1. La5Pt6 in Cmmm: r2SCAN net spin moment 0.00 μB per atom
2. tetragonal Cu3BS4 in I-42m: r2SCAN net spin moment 0.00 μB per atom
3. tetragonal ErZnAsO in P4/nmm: r2SCAN volume 16.8 Å^3/atom
4. orthorhombic Mn2FeAl in Imm2: r2SCAN enthalpy of formation -0.16 eV/atom
5. Ca4AsBr5 in Cmmm: r2SCAN net spin moment 0.00 μB per atom
6. orthorhombic Ho4BS3 in Cmmm: r2SCAN (remark: 4f moments left out) net spin moment 0.00 μB per atom
7. Mn2ZrF8·6H2O in C2/c: r2SCAN+U+rVV10 incompressibility 49 GPa
8. orthorhombic V4Mn3Os in Pmmm, (111) slab: r2SCAN workfunction 4.26 eV
9. orthorhombic CaMgZn in Amm2: r2SCAN density 3.03 g/cm3, signed distance to the hull of all other phases (positive above) 42 meV atom⁻¹, E_coh per atom 1.94 eV/atom, total density of states (TDOS) at EF 0.56 per eV per atom
10. Mg(OH)F in Pnma: r2SCAN incompressibility 75 GPa
11. pilsenite (Bi4Te3) in R-3m: r2SCAN+D4 incompressibility 34 GPa
12. cubic CsSnCl3 in Pm-3m: r2SCAN+rVV10 incompressibility 27 GPa
13. wurtzite HgS in P63mc: HSE06 Heyd–Scuseria–Ernzerhof (HSE06) bulk modulus B 58 GPa, G_HSE06 18 GPa, elastic modulus E at the HSE06 level 49 GPa [lab value: HgS (cinnabar, P3121): bulk modulus 19.4 GPa (powder, compressibility data)]
14. delta-Y2S3: diffusion Monte Carlo on cohesion (with LDA's fixed nodes, against r2SCAN+rVV10) cohesive energy correction ΔE_coh from diffusion quantum Monte Carlo -0.05 eV/atom
15. hexagonal SrAuP in P6_3/mmc, (11-24) slab: r2SCAN+rVV10 E_surf 0.92 J/m2
16. orthorhombic Sr2Nb2O7 in Cmcm: r2SCAN density 5.10 g/cm3, signed distance to the hull of all other phases (positive above) 6 meV atom⁻¹, E_coh per atom 6.50 eV/atom [lab value: Sr2Nb2O7 (Cmc21): density 5.1 g/cm³ (X-ray density)]
17. Ti5S2 in C2/c: r2SCAN volume 15.3 Å^3/atom
18. monoclinic SiP in C2/m: r2SCAN+rVV10 incompressibility 35 GPa
19. hexagonal La5Sb3 in P6_3/mcm: r2SCAN density 6.63 g/cm3, signed distance to the hull of all other phases (positive above) 15 meV atom⁻¹, E_coh per atom 4.59 eV/atom, total density of states (TDOS) at EF 0.80 per eV per atom
20. CuMg2V2O8 in P21/c: r2SCAN+U shear modulus 61 GPa, Young's modulus of elasticity 156 GPa
21. tetragonal CaLa2Te4 in I-42d: HSE06 calculated band gap 1.84 eV
22. monoclinic CuBSeS in Cc, (010) slab: r2SCAN E_surf 0.27 J/m2
23. spinel MnCr2O4: r2SCAN+U shear modulus 71 GPa, Young's modulus of elasticity 189 GPa
24. orthorhombic Mn2CoPb in Imm2: PBEsol+DMFT at 600 K with a fixed double counting, paramagnetic band gap of the paramagnetic state from DMFT 0.0 eV, largest equal-time local moment ⟨m_z²⟩^(1/2) from dynamical mean-field theory (DMFT) 3.69 Bohr magnetons, largest long-lived local moment along one axis in paramagnetic DMFT 3.56 Bohr magnetons
25. monoclinic K3HP2O6F2 in Cc, (110) slab: r2SCAN E_surf 0.29 J/m2
26. tetragonal CoNb2O6 in P4_2/mnm: r2SCAN enthalpy of formation -2.52 eV/atom
27. orthorhombic Hf2Zn3 in Cmcm, (151) slab: r2SCAN E_surf 1.82 J/m2
28. tetragonal Zn4BeS5 in I-4, (312) slab: r2SCAN E_surf 0.57 J/m2
29. Sr3CaRhO6 in R-3c: HSE06 calculated band gap 1.51 eV
30. tetragonal MgBeTe2 in I-42d: diffusion Monte Carlo on cohesion (with LDA's fixed nodes, against r2SCAN+rVV10) cohesive energy correction ΔE_coh from diffusion quantum Monte Carlo -0.18 eV/atom
31. monoclinic Ba3IrO6 in C2/m: HSE06 calculated band gap 1.95 eV
32. Tm6IO12 in R-3: r2SCAN (remark: 4f moments left out; the magnetic order is undecided) largest local moment 0.12 Bohr magnetons, saturation magnetisation μ_0M_s 0.05 T, absolute DOS spin polarization at EF 12 %